Calculated properties

trigonal Al₂NP (space group P3m1, No. 156), -1% biaxial strain in the (0001) plane; B3LYP; calculated direct band gap: 0.853 eV
rhombohedral PdPtRb₄F₁₂ (space group R3̄m, No. 166), -2.4% biaxial strain in the (0001) plane; PBE; cell volume per atom: 19 A^3/atom
MnP-type chromium phosphide; r²SCAN; cell volume per atom: 12 A^3/atom; vs measured: volume 12.47 Å³/atom (diffraction)
monoclinic hafnium germanate (space group C2/m, No. 12), on the lattice of HfTiO4; PBEsol; total (electronic + ionic) dielectric constant: 16